DFT results

## BeMgGe$_{2}$P$_{4}$ (space group I-4, no. 82), -2.4% biaxial strain in the (001) plane
r2SCANh results
computed direct gap E$_{g}$,dir: 2.125 eV
strain energy: 9.669 meV per atom
mean in-plane stress σ$_{∥}$ (positive = tensile): -3.395 GPa

## AlInSc$_{2}$N$_{4}$ (space group R-3m, no. 166), +1.5% biaxial strain in the (0001) plane
DD-r2SCANH results
computed direct gap E$_{g}$,dir: 3.485 eV

## NbBiO$_{4}$ (space group Cmc2$_{1}$, no. 36), -1% biaxial strain in the (001) plane
HSE06 hybrid DFT results
computed direct gap E$_{g}$,dir: 3.947 eV
lab value: unstrained NbBiO4 (P-1): band gap 3.36 eV (powder, diffuse reflectance)

## Ag2CdZrS4 (space group I-42m)
DD-r2SCANH results
computed direct gap E$_{g}$,dir: 2.928 eV

## Li2ScTlS2Se2 (space group P1), -1.5% uniaxial strain along [010]
DD-r2SCANH results
computed direct gap E$_{g}$,dir: 3.324 eV

## ZrSc$_{2}$CaO$_{6}$ (space group R-3, no. 148)
HSE06 hybrid DFT results
computed direct gap E$_{g}$,dir: 6.196 eV
polycrystalline shear modulus in the Voigt-Reuss-Hill approximation: 63.36 GPa
aggregate Young's modulus Y (VRH): 159.1 GPa
C$_{11}$: 303.3 GPa
C$_{12}$: 97.97 GPa
C$_{13}$: 38.29 GPa

## stannite HgCu$_{2}$GeS$_{4}$ (space group I-42m, no. 121)
mTASK results
computed direct gap E$_{g}$,dir: 0.752 eV
lab value: HgCu2GeS4 (high-temperature orthorhombic, Pmn21): band gap 1.6 eV

## InNaCs$_{2}$Br$_{4}$ (space group P2/m, no. 10)
r2SCAN+SOC results
computed direct gap E$_{g}$,dir: 3.311 eV